1. ZnSn$_{3}$O$_{4}$ (Pmm2, no. 25): MACE-MPA-0 (machine-learned potential) (remark: doubtful: it includes the strain energy of another functional's geometry) formation energy -1.3 eV per atom
2. cubic barium titanate, at 3 GPa: rigid-ion Morse (force field) volume 13 Å³ per atom [measured: BaTiO3 (Pm-3m) at ambient pressure: volume = 12.86 Å³/atom (diffraction)]